BF3 in P212121 / r2SCAN+rVV10 / formation energy -3.02 eV/atom
orthorhombic O6 Sn2 Zr1 in Pca21, orthorhombic / r2SCAN+rVV10 / formation energy -2.54 eV/atom
monoclinic Ca3 Se5 Si1 in P21, monoclinic / r²SCAN / formation energy -1.64 eV/atom
monoclinic Bi1 S3 Y1 in C2/m, monoclinic, no spin / r2SCAN+rVV10 / formation energy -1.22 eV/atom
tetragonal Ir7 Re1 in P4/mmm, tetragonal / r²SCAN / formation energy -0.07 eV/atom
LT-lithium cobalt oxide / r2SCAN+U / formation energy -1.70 eV/atom [measured: LiCoO2 (R-3m): formation enthalpy -678.1 kJ/mol (powder, 298 K, high-temperature oxide melt drop solution calorimetry)]
trigonal Ga2 Pt2 Te5 in P-3m1, trigonal / r2SCAN+rVV10 / formation energy -0.41 eV/atom
rhombohedral Fe1 Mg1 Ni1 O6 Ru1 in R3, rhombohedral / r2SCAN+U / formation energy -1.70 eV/atom